DFT results

compound	space group	case	method	remark	result	expt.
Ge<sub>6</sub>SiC	#160	V<sub>Si</sub><sup>0</sup>, 32-atom host supercell, chemical potentials taken from the elemental phases	LAK	doubtful: it includes the strain energy of another functional's geometry	ΔE<sub>f</sub> 3.00 eV	-
monoclinic ZrO<sub>2</sub>	#14	Ga<sub>Zr</sub>, 1 in every 8 substituted	DD-RSH-CAM	doubtful: the result may owe much to the strain of another method's geometry	calculated largest E<sub>g</sub> near the Fermi energy 3.803 eV; calculated energy of the lowest unoccupied state relative to the highest occupied state 2.201 eV	undoped ZrO2 (P21/c): band gap 5.5 eV